| Formula | Space group | Case | Functional | Remark | Result | lab value |
|---|---|---|---|---|---|---|
| conversion of the ring species cyclo[C(CHC)CHCCHCHCH]* to cyclo[C(CHC)CCCHCHCH]* with release of H* onto Ru(10-11) | - | - | harmonic transition-state theory on RPBE//rev-vdW-DF2 | - | log10 of the forward rate constant in s⁻¹ (200 °C) 7.3; log10 of the forward rate constant in s⁻¹ (300 °C) 8.4; log10 of the forward rate constant in s⁻¹ (400 °C) 9.1; log10 of the backward rate constant in s⁻¹ (300 °C, per site at unit coverages) 5.9 | - |
| rutile cell of 16 TiO2 formula units with 1 Ti replaced with Be and 1 O atom removed | - | lowest-energy ordering found, stress-free lattice, symmetry P1, ideal rutile axes chosen so that a ≤ b, single domain, mechanically clamped response at 0 K | DFT (PBEsol) | the same calculation in r2SCAN+rVV10 missed its lab check; the rutile cell is partly reconstructed; the rutile cell can't hold a distortion that may lower it; the cell is polar, so this may be a frozen ferroelectric's response; undoped rutile TiO2 comes out much too soft | mean static permittivity 155; static permittivity along a 99.1; static permittivity along b 115; static permittivity along c 251 | - |
| hexagonal La2O3 | P-3m1 | defect pair of a N atom occupying an O lattice site and a La monovacancy, charge +1, spin 1/2, on the O site with 4 La at a mean 2.39 Å, about C1 symmetry, nucleus: N with 2 O at 1.36 to 1.37 Å and 3 La at 2.96 to 3.26 Å, part of the defect and with the most spin | HSE06 hybrid DFT | - | isotropic ¹⁴N hyperfine coupling a 41.1 MHz; axial ¹⁴N hyperfine coupling b (A∥ = a + 2b) 39.8 MHz; quadrupole coupling eQVzz/h of ¹⁴N 4.98 MHz; field-gradient asymmetry η 0.37; net spin on the atom (in its Voronoi cell) 0.662 electrons; net s spin on the atom (in its PAW sphere) 0.022 electrons | - |
| cubic Cu | Fm-3m | [001] step on the (110) surface, no reconstruction, monolayer-high, from the (320) vicinal surface with 6.3 Å wide terraces | DFT (PBEsol) | - | lowering of the step energy by relaxation (per period) 12 meV; number of missing neighbours per period (within 3.03 Å, beyond the terraces') 1; step period 3.57 Å; step height 1.26 Å | - |
| bare Si0.5Ge0.5(100), with buckled dimers (p(2×2)) | - | one impact of a neutral 25 eV Ar atom, incident along the normal, aimed at a point 0.1 Å from the highest atom, which is Ge, on a line that passes 0.09 Å from Ge at the top and 1.84 Å from Ge 1.7 Å below the top, slab at 0 K, at the moment of the greatest force on the projectile | r2SCAN+rVV10 on r2SCAN geometries | not checked against measurements; one trajectory, not a mean | potential energy (relative to the slab at rest and the projectile far away) 15.67 eV | - |
| diamond cubic Si | Fd-3m | interstitial Rh, charge 0, spin 1/2, about C2v symmetry, nucleus: Si with 4 Si at 2.36 to 2.39 Å and 1 Rh at 2.73 Å, 2.73 Å from the atom with the most spin, mean of 4 alike | HSE06 hybrid DFT | sensitive to the k-mesh; rough, as it's sensitive to the k-mesh; the isotropic part lacks core polarization | principal ²⁹Si hyperfine value (smallest in size) -8.32 MHz; principal ²⁹Si hyperfine value (middle in size) -9.01 MHz; principal ²⁹Si hyperfine value (largest in size) -15.5 MHz | - |
| organosilica glass (SiCOH) with Si:CH3 = 3:1 (model composition Si30C10O55H30) | - | reaction Si-O + HF → Si-F + H-O of one molecule with one Si-O bond, single 1.63 Å bond picked for low TS energy, attacked Si 4-fold coordinated by O, leaving O 2-fold coordinated by Si, bond angle at that O 127° | transition-state theory on r2SCAN+rVV10 | not checked against measurements; the glass is a bond-switching model; no tunnelling or back reaction | log10 of the prefactor in s⁻¹ (including the zero-point term, 25 °C) 13.1; log10 of the rate constant in s⁻¹ (once the molecule is beside the bond, 400 °C) 3.8; log10 of the rate per bond in s⁻¹ (in equilibrium with the gas at 1 bar, 400 °C) 1.2; log10 of the prefactor in s⁻¹ (including the zero-point term, 400 °C) 12.2; log10 of the rate constant in s⁻¹ (once the molecule is beside the bond, 900 °C) 7.1; log10 of the rate per bond in s⁻¹ (in equilibrium with the gas at 1 bar, 900 °C) 3.1 | - |
| the gas-phase reaction Si(iBu)(NMe2)3 → SiH(NMe2)3 + Me2C=CH2 | - | - | CCSD(T)//PBE0-D3(BJ) | not checked against measurements | activation enthalpy at 298 K (one step) 316.3 kJ/mol | - |
| monolayer of SnS2 stacked on an identically oriented HfS2 monolayer in the AbC AbC arrangement | - | atomic planes listed from the bottom, A/B/C for anions, layers strained to share one in-plane unit cell | optB86b-vdW | not checked against measurements | valence band maximum relative to the vacuum above -6.588 eV; conduction band minimum relative to the vacuum above -5.453 eV | - |
| zinc-blende AlP | - | Ru at an interstitial site | r2SCAN meta-GGA | the spin is unsure; a lower state may be missing | unpaired electrons (charge +2) 0.0; unpaired electrons (charge +1) 1; unpaired electrons (charge 0) 2; unpaired electrons (charge -2) 0.0; local moment on the Ru atom (charge +1, in its PAW sphere) 0.71 μB; local moment on the Ru atom (charge 0, in its PAW sphere) 1.38 μB | - |
| breakdown of SiHCH3 already adsorbed on molybdenum (110) into CH3* and SiH* | - | - | harmonic transition-state theory on rev-vdW-DF2 | this method missed its lab check on barriers | log10 of the forward rate constant in s⁻¹ (200 °C) 1.1; log10 of the forward rate constant in s⁻¹ (300 °C) 3.0; log10 of the forward rate constant in s⁻¹ (400 °C) 4.4; log10 of the backward rate constant in s⁻¹ (300 °C, per site at unit coverages) 3.2 | - |
| amorphous SiO2 with 4.1 OH per nm² | - | band of the symmetric Si-Cl stretch of Cl bonded to Si (mixed with the motion of the slab's own bonds; skeletal bend at Si bonded to three Cl and O; one mode per cell) at the reacting site after the step O-H* + SiCl4 → O-SiCl3* + HCl, 1.5 nm² cell | DFT (PBEsol) | such values missed their lab check in r2SCAN+rVV10; one small patch, and a learned potential made the glass; the product may have lower forms; less sure, as it couples to atoms that were held | harmonic wavenumber 442 cm-1 | - |
| aqueous [Ca(OH)2(H2O)6] | - | distorted dodecahedral, singlet | B3LYP-D4/C-PCM with no outer waters | - | highest harmonic wavenumber 3849 cm-1 | - |
| NH2/NH-terminated β-Si3N4(0001) (6.0 NH2/nm², 6.0 NH/nm²) | - | etch step (*N)2(*NH)Ti(NH2) + HCl(g) → (*N)2(*NH)TiCl + NH3(g) (HCl replacing NH2; Ti in place of the reacting Si atom), in-plane cell area of 1.50 nm² | r2SCAN+rVV10 | - | highest occupied level of the slab (before the step, relative to vacuum) -4.27 eV; lowest unoccupied level of the slab (before the step, relative to vacuum) -1.27 eV; highest occupied level of the slab (after the step, with any gaseous product gone, relative to vacuum) -4.72 eV; lowest unoccupied level of the slab (after the step, with any gaseous product gone, relative to vacuum) -1.93 eV | - |
| rutile TiO2 | - | O monovacancy, charge +1, spin 1/2, about Cs symmetry, nucleus: O with 3 Ti at 1.87 to 1.99 Å, 1.99 Å from the atom with the most spin | r2SCAN on HSE06 geometries | the defect's images may have set the spin's place; its structure isn't quite that of the measured centre; in a test radical the isotropic part was over 25% off the all-electron value | isotropic ¹⁷O hyperfine coupling a 4.57 MHz; axial ¹⁷O hyperfine coupling b (A∥ = a + 2b) -2.46 MHz | - |
| hexagonal KHgAs | P6_3/mmc | - | r2SCAN meta-GGA | without dispersion, so weakly bound layers or chains may lie too far apart | lattice constant a 4.556 Å; lattice constant c 9.961 Å | a = 4.506, c = 9.976 Å (diffraction) |
| AlF adsorbate on Al3Ti(110), Al-terminated | - | - | detailed balance with unit sticking on rev-vdW-DF2 | this method missed its lab check on binding energies | log10 of the desorption rate constant in s⁻¹ (200 °C) -3.6; log10 of the desorption rate constant in s⁻¹ (300 °C) -0.4; log10 of the desorption rate constant in s⁻¹ (400 °C) 1.9 | - |
| gaseous C6HF5 | - | name: pentafluorobenzene | ωB97X-D3(BJ) | - | zero-point energy 1.653 eV | - |
| hexagonal TaSi2 | P6_222 | interstitial Cu diffusion | r2SCAN meta-GGA | not checked against measurements | migration barrier (along [100]) 1.64 eV; migration barrier (in all three dimensions) 1.90 eV; solution energy at the highest saddle (against bulk Cu) 4.18 eV | - |
| Ca + As system (two neutral atoms in free space) | - | lowest-lying state found, unrestricted orbitals | scalar-relativistic Hartree-Fock | unlike r2SCAN's | net number of unpaired spins (2.2 Å apart) 3 | - |
| clean (100)-oriented TiN surface | - | (1-ethyl-1,4-cyclohexadiene)(ethylbenzene)ruthenium adsorbed on a full inhibitor layer of bis(dimethylamino)dimethylsilane (bound by SiMe2(NMe2)2 → SiC4H12N* + C2H6N*; 1.1 per nm²), less one molecule per cell,, 1.78 nm² surface unit cell, gas-phase pressure of 10 Pa | transition-state theory on r2SCAN+rVV10 | not checked against measurements; with estimated vibrations | log10 of the equilibrium fractional coverage by the intact molecule, ignoring reactions (250 °C) -2.4 | - |
| W on Zr(0001) in pseudomorphic registry | - | - | r2SCAN+rVV10 | this method missed its lab check on wetting; the slab's magnetism may be an artefact | energy per atom to add monolayer 1 from the unstrained bulk metal (negative if it wets) 1.98 eV; energy per atom to add monolayer 2 from the unstrained bulk metal 0.22 eV; energy per atom to add monolayer 3 from the unstrained bulk metal 1.11 eV; change in surface energy from the first monolayer, against the bulk metal 3.51 J/m²; binding energy per atom of the first monolayer against free atoms (positive if bound) 6.37 eV; energy per atom to bury the first monolayer under the substrate's top layer -1.16 eV | - |
| trigonal Pt2Al3 | P-3m1 | Pt-on-Al antisite defect, Al site with multiplicity 1 and Wyckoff letter a | PBEsol + defect scattering theory | not checked against measurements; spin-orbit coupling would change it | residual resistivity in the dilute limit (averaged over directions) 23.4 μΩ cm per at.% | - |
| Au | Fm-3m | intrinsic stacking fault on (111), in a short supercell | r2SCAN meta-GGA | rough | expansion normal to the fault 0.05 Å | - |